Calculated properties

Q: What does r²SCAN give for Gd1 In3 O6 [P21/c, no. 14]?
A: The calculated energy gap is 2.6 eV.

Q: What does r2SCAN+rVV10 give for Co1 Cu1 In2 Se5 [P1, no. 1]?
A: The cell volume per atom is 23 A^3/atom.

Q: What does HSE06 give for Ge3 Rb4 Si1 Te6 [P21, no. 4]?
A: The calculated direct band gap is 2.09 eV and the calculated E_gap with SO coupling is 1.99 eV.

In the lab, Ag3 F8 (P21/c) shows a volume of 13.71 Å³/atom (diffraction).
Task: estimate the r2SCAN+rVV10 result for Ag3 F8 [P21/c, no. 14].
Answer: cell volume per atom 13 A^3/atom